First-principles data

Compound, Symmetry, Case, Theory, Result, experiment
ZnPbSSe, P3m1, -, PBE, directionally averaged hole effective mass (harmonic mean) 0.615 m_0, -
Ga2InAs2Sb, Cm, -, PBE, density 5.260 g cm⁻³; mean nearest-neighbour distance 2.553 angstrom; length of lattice vector a 14.14 angstrom; lattice parameter b 4.277 angstrom; c-axis length 6.065 angstrom; β angle of the conventional unit cell 115.1 degrees, -
vacancy-ordered double perovskite PtK₂Br₆, -, +1.5% biaxial strain in the (001) plane, PBEsol, "E_strain 1.034 meV per atom; average in-plane normal stress (+ tensile, − compressive) 0.331 GPa", -
NiBeO₂, P3m1, -, AM05, density of states within about 0.2 eV of the Fermi energy 0.275 states/eV per atom; average Fermi velocity 1.142 10⁵ m/s; spin polarization around the Fermi energy -68.87 %; largest on-site spin moment 1.469 μB, -
zinc-blende CdTe, F-43m, "+1.6% uniaxial strain along [001], other dimensions held", HSE06, theoretical direct band gap 1.388 eV, unstrained CdTe (F-43m): band gap 1.5 eV (bulk)
CsCl-type RuTa, -, -, CHGNet 0.3.0 (machine-learned potential), cell volume per atom 16.1 Å^3/atom, volume 16.19 Å³/atom (diffraction)
SnPb₄S₅, I4/mmm, at 4 GPa, PBE, length of lattice vector a 4.134 angstrom; c-axis length 29.23 angstrom; density 7.364 g cm⁻³; mean nearest-neighbour distance 2.898 angstrom; shortest Pb–neighbor distance in the first coordination shell 2.909 angstrom; longest center-to-vertex distance in the Pb coordination polyhedron 2.979 angstrom, -
Sn₂Li₇, Cmmm, +1% uniaxial strain along [010], rev-vdW-DF2, cell volume per atom 18.0 Å^3/atom, unstrained Sn2Li7 (Cmmm): volume 17.84 Å³/atom (diffraction)